DFT results

In7AlSb8 (Amm2), uniaxially strained by -1% along [010]; TM; computed band gap 0.16 eV
KHCl2 (R-3m); DFT (PBEsol); computed band gap 5.48 eV
SrPbSn2O6 (P42/mcm); DD-r2SCANH; computed band gap 3.76 eV
PdSe (R-3m); hybrid DFT (HSE06); computed band gap 0.00 eV [measured: PdSe (P42/m): band gap 0.2 eV (thermal gap)]
Cu3Au-type HfIr3, P = 2 GPa; HISS+SOC; computed band gap 0.00 eV
Nb2MoWSe8 (Pm), -1% biaxial strain parallel to (001); rev-vdW-DF2; computed band gap 0.00 eV
Ga2Al2AsSb3 (Pmm2), atomic ordering with Pmm2 symmetry; hybrid DFT (HSE06); computed band gap 0.87 eV
Mo4WAl (C2/m), +1% biaxial strain parallel to (001); DFT (PBEsol); computed band gap 0.00 eV
Rb2SnSe2O8 (R-3m); evGW0@r2SCAN; computed band gap 5.75 eV
Sr2Bi2O2Se3 (C2/m), +3% biaxial strain parallel to (001); r2SCAN+rVV10; computed band gap 1.39 eV
ScIn3AlN5 (Imm2); GAM; computed band gap 0.58 eV
C10H12P2O4 (P-1); DSH; computed band gap 6.40 eV
GeSe (Pm-3m); SCAN+rVV10; computed band gap 0.00 eV [measured: GeSe (Pnma): band gap 1.08 eV (powder, optical reflectance)]
CsKSF6 (P312); hybrid DFT (HSE06); computed band gap 5.35 eV
InAlAs2 (P3m1), -1% biaxial strain parallel to (11-20); evGW0@r2SCAN; computed band gap 1.64 eV
WPd3 (Pm-3n); hybrid DFT (HSE06); computed band gap 0.00 eV
NbTe4 (P4/mcc), uniaxially strained by +1.5% along [001]; hybrid DFT (HSE06); computed band gap 0.00 eV [measured: unstrained NbTe4 (P4/mcc): band gap 0 eV (metallic, no gap)]
HfNbF6 (P4/mmm), 67% unlike-species pairs, P4/mmm ordering; AM05; computed band gap 0.00 eV
Pb3GeSe4 (I4/mmm), on the lattice of Pb3SnSe4; evGW@r2SCAN; computed band gap 0.67 eV
W2TiSe6 (P-6m2); optB86b-vdW; computed band gap 0.00 eV
GeTeSe (P-3m1); TM; computed band gap 0.00 eV
Cu2CdSiS4 (Pmn21), +1.5% biaxial strain in the (010) plane; PBEsol0; computed band gap 2.87 eV [measured: unstrained Cu2CdSiS4 (orthorhombic, Pmn21): band gap 2.45 eV]
Sc5HfN5 (C2/m), P = 3 GPa; hybrid DFT (HSE06); computed band gap 0.00 eV
rutile NbO2 (P42/mnm); rSCAN; computed band gap 0.00 eV [measured: NbO2 (I41/a): band gap 0.88 eV]
CuO2F (C2221), -2% biaxial strain in the (001) plane; HSE06+D3(BJ) (remark: doubtful); computed band gap 0.32 eV
ZrIn2 (I41/amd); DFT (PBEsol); computed band gap 0.00 eV
V2CrFe (Fm-3m), +1.5% [110]/[001] shear strain; DFT (r2SCAN); computed band gap 0.00 eV
C6H23N3NiO7Se (P-1), in the C6H23N3NiO7S lattice; B3LYP; computed band gap 4.26 eV
alpha-Mg2V2O7, uniaxial ε_[010] = -3%, ε_⊥ = 0; r2SCANh; computed band gap 4.57 eV
Cd3Zn2S3Te2 (I-4m2); hybrid DFT (HSE06); computed band gap 1.56 eV
Li7TaO6 (R3); hybrid DFT (HSE06); computed band gap 6.13 eV
Sn2Si5C (I-4), +1.2% biaxial strain parallel to (001); PBE0; computed band gap 1.36 eV